Experimentally, LiNbO3 (R3c) has an optical gap of 3.85 eV (optical absorption). We ran r²SCAN on rhombohedral LiNbO$_3$ (No. 161) and found that its computed band gap is 4.0 eV.

When rhombohedral HgInAsSe (No. 160) is calculated with r2SCAN+rVV10, the formation energy is -0.3 eV/atom.

We ran r²SCAN on tetragonal MgBeSi$_2$N$_4$ (No. 82) and found that its bulk modulus is 209 GPa.

When the (001) surface of As2TeS2 (C2/m) is calculated with r2SCAN+rVV10, the surface energy is 0.2 J/m2.

When kagome Fe$_3$Sn$_2$ (No. 166) (u: 6.6, j: 1.0, double counting: fixed, bands: r2scan, kelvin: 600) is calculated with r2SCAN+DMFT at 600 K with U = 6.6 eV, J = 1 eV and a fixed double counting, the magnetic ions' share of the states at the poorer edge of the gap by DMFT, taken as 0 if there is no gap or a wide band sets it is 0.00 %.

We ran r²SCAN on a (100) slab of NaCl-type SrO and found that its surface energy is 0.6 J/m2.

We ran r²SCAN on a (103) slab of tetragonal La$_5$Ag$_3$ (No. 123) and found that its work function is 3.0 eV.

When Cs2CuMnCl6 (C2/m) is calculated with r²SCAN, the formation energy is -1.7 eV/atom.

Experiment gives NaInSi2O6 (C2/c) a density of 4.13 g/cm³ (pyroxene, calculated from X-ray cell). We ran r²SCAN on NaInSi$_2$O$_6$ clinopyroxene and found that its density is 4.13 g/cm³, its energy above competing phases is -23 meV/atom and its cohesive energy is 5.62 eV/atom.

When Sb2TeS2 (C2/m) is calculated with rev-vdW-DF2, the net magnetic moment is 0.0 μB/atom.

When orthorhombic CsSc$_2$F$_7$ (No. 65) is calculated with r2SCAN+rVV10, the density is 4.02 g/cm³, the energy above competing phases is 1 meV/atom and the cohesive energy is 5.64 eV/atom.

We ran r²SCAN on a (20-1) slab of monoclinic K$_2$TiS$_3$ (No. 15) and found that its ionization energy is 4.8 eV.

We ran r²SCAN on hexagonal HfMoP (No. 189) and found that its energy given off on taking up solid S is 1.86 eV per S atom and its mass that the first step takes up as S is 21.0 %.

We ran r²SCAN on pyrochlore In$_2$Ir$_2$O$_7$ and found that its formation energy is -1.3 eV/atom.

We ran HSE on orthorhombic LaPS (No. 62) and found that its computed band gap is 0.7 eV.

When orthorhombic CaB$_2$C$_6$ (No. 42) is calculated with r2SCAN+rVV10, the density is 2.18 g/cm³, the energy above competing phases is 47 meV/atom and the cohesive energy is 6.99 eV/atom.

Experimentally, Ta2Si (I4/mcm) has a formation enthalpy of -125.6 kJ/mol, or -0.4339 eV/atom (298 K). We ran r²SCAN on tetragonal Ta$_2$Si (No. 140) (spin-unpolarized) and found that its formation energy is -0.6 eV/atom.

When trigonal BaMg$_2$Cl$_6$ (No. 162) is calculated with r²SCAN, the density is 2.69 g/cm³, the energy above competing phases is 24 meV/atom and the cohesive energy is 3.87 eV/atom.

When orthorhombic Mn$_5$Ga$_3$Ge$_2$ (No. 63) is calculated with r²SCAN, the volume is 15 Å³/atom.

We ran r²SCAN on cubic AcIr$_2$ (No. 227) and found that its volume is 20 Å³/atom.

When the (11-22) surface of V5Si3N (P63/mcm) is calculated with r²SCAN, the work function is 4.4 eV.

We ran G₀W₀@r2SCAN, before the exciton on monoclinic BSe$_2$ (No. 14) and found that its computed band gap by G0W0, before the exciton is 3.22 eV.

Experimentally, ThTi2O6 (C2/m) has a volume of 12.86 Å³/atom (diffraction). We ran r²SCAN on trigonal ThTi$_2$O$_6$ (No. 162) and found that its volume is 13 Å³/atom.

When a (103) slab of tetragonal Au$_7$ZnAl$_2$ (No. 139) is calculated with r²SCAN, the surface energy is 0.8 J/m2.